Calculated properties

SnPbSr<sub>2</sub>O<sub>6</sub> (space group P4/mmm) / PBEsol / atomic volume 14.3 Å^3/atom
In2Al2AsSb3 (space group Imm2), at 0.5 GPa / r2SCAN / atomic volume 24.8 Å^3/atom
SnHf<sub>2</sub>O<sub>6</sub> (space group C2) / rSCAN / atomic volume 23.0 Å^3/atom
19H-SiC, (10-10) in-plane biaxial strain of -1% / Vashishta (force field) / atomic volume 10.2 Å^3/atom; vs experimental value: unstrained SiC (P3m1): volume 10.34 Å³/atom (diffraction)
AuPt (space group Pm-3m) / optB88-vdW / atomic volume 16.9 Å^3/atom
SiCO<sub>4</sub> (space group Cmmm), pressure: 3 GPa / SevenNet-l3i5+D3(BJ) (machine-learned potential) (remark: doubtful: it relaxed to a cell whose proportions differ from the given one's by over 8%) / atomic volume 7.5 Å^3/atom
AlN (space group Fm-3m), -1% biaxial strain in the (111) plane / MEAM (force field) / atomic volume 8.4 Å^3/atom; vs experimental value: unstrained AlN (P63mc): volume 10.43 Å³/atom (diffraction)
Sn4S2TeSe (space group Pm), +2.4% biaxial strain in the (001) plane / rVV10 / atomic volume 30.0 Å^3/atom
Zr<sub>2</sub>TaN<sub>3</sub> (space group I4/mmm), +4.5% [100] uniaxial strain / PBEsol / atomic volume 11.5 Å^3/atom
Sc2InN3 (space group P-3m1) / PBE / atomic volume 11.9 Å^3/atom
SnPtS4 (space group P2/m) / r²SCAN+D3(BJ) / atomic volume 20.8 Å^3/atom
NbTaK<sub>2</sub>O<sub>6</sub> (space group Fm-3m) / RPBE / atomic volume 13.3 Å^3/atom